Simulation summary

ScGe₂SbSe₅, 2D form; DFT (PBE) (remark: doubtful); electron affinity (EA): 4.18 eV
LiAg₃Cl₄ [P-43m], (001) in-plane biaxial strain of -1%; CHGNet 0.3.0 (machine-learned potential); mean atomic volume: 26.1 A^3/atom
BiAlO3 [R3c], on the lattice of BiFeO3; DFT (PBE); computed direct band gap: 2.898 eV
LaVSe₂Te₂ [P-6m2]; PET-OMat-S (machine-learned potential) (remark: doubtful: it includes the strain energy of another functional's geometry); formation energy from the elements: -0.72 eV/atom
TiTaAl₂ [P3m1]; PET-MAD-S 1.6 (machine-learned potential) (remark: without LO-TO splitting); maximum zone-center phonon frequency (no LO-TO splitting): 387 cm-1
α-quartz SiO₂ [P3₁21], -1% [0001] uniaxial strain; DFT (PBEsol); total (electronic + ionic) dielectric constant: 4.7 [experimental value: unstrained SiO2 (quartz, P3121): static permittivity 4.52]
SrBi₂O₆ [P-31m], -1.5% [0001] uniaxial strain; MACE-MPA-0 (machine-learned potential) (remark: without LO-TO splitting); maximum zone-center phonon frequency (no LO-TO splitting): 579 cm-1
Sn₃Si₃N₈ [R3]; rev-vdW-DF2; CBM effective mass: 0.24 m0
antiperovskite Ca₃SnO; MS2; mean atomic volume: 22.5 A^3/atom [experimental value: volume 22.59 Å³/atom (diffraction)]
RbNbF₃ [Pm-3m], at 4 GPa; DFT (PBEsol); density of electronic states g(E) within roughly 0.2 eV on either side of the Fermi level: 1.133 states/eV per atom
Cd₂Zn₃SeTe₄ [R3m]; MACE-MPA-0 (machine-learned potential); Hill shear modulus: 17.02 GPa; Young's modulus (Voigt–Reuss–Hill average): 45.00 GPa; ν_H: 0.322; longitudinal sound velocity v_l (polycrystalline): 3.475 km/s; isotropic aggregate V_S: 1.779 km/s; Debye temperature (elastic): 188.4 K
SnSi₃O₈ [Fmm2], at 3 GPa; DFT (PBE); unit-cell parameter a: 5.449 Å; lattice parameter b: 13.03 Å; c-axis lattice parameter: 13.44 Å; theoretical density: 2.304 g/cm³; mean distance to the closest neighbouring atom: 1.638 Å; minimum distance from O to its nearest neighbors: 1.599 Å
Cr₄OSe₃Cl₄ [Pmm2]; HSEsol; computed band gap: 0.00 eV
MgZnPI [P3m1], (0001) in-plane biaxial strain of +1.6%; PET-OMat-S (machine-learned potential); lowest optical phonon frequency at Γ (imaginary shown as negative): 42.83 cm-1
ScInO₃ [R3c]; DFT (PBEsol); Hill shear modulus: 70.42 GPa; Young's modulus (Voigt–Reuss–Hill average): 186.3 GPa; elastic stiffness constant C11: 294.0 GPa; elastic stiffness constant C12: 153.8 GPa; elastic stiffness constant C13: 119.0 GPa
W₄Ag₃ [Fmm2]; r2SCAN meta-GGA; computed band gap: 0.00 eV
Sn₂SiGe₇C₁₀ [C2], sheared by +1.5% between the [100] and [001] axes; r2SCAN meta-GGA; hole conductivity effective mass (directional harmonic mean): 0.358 m0
Fe₃Co₄Pt₅ [Pmmm]; MACE-MPA-0 (machine-learned potential); lowest optical phonon frequency at Γ (imaginary shown as negative): 71.19 cm-1
WNbMo₂ [P2/m]; DFT (PBEsol); average distance from the W site to its 8 nearest neighbors: 2.740 Å
Cu₂InGaO₄ [P-3m1], at 6 GPa; DFT (PBEsol); mean atomic volume: 11.8 A^3/atom
cubic perovskite RbMnF₃; TPSS; CBM effective mass: 0.47 m0
PbSc₂SnO₆ [P4/mmm]; DFT (PBE); formation energy from the elements: -1.89 eV/atom
PbSb2O6-type CaSb2O6 [P-31m], +0.8% biaxial strain in the (10-10) plane; CHGNet 0.3.0 (machine-learned potential); mean atomic volume: 14.0 A^3/atom [experimental value: unstrained CaSb2O6 (P-31m): volume 13.27 Å³/atom (294 K, diffraction)]
Zn₆HgTe₇ [R3m]; DFT (PBE); mean atomic volume: 30.5 A^3/atom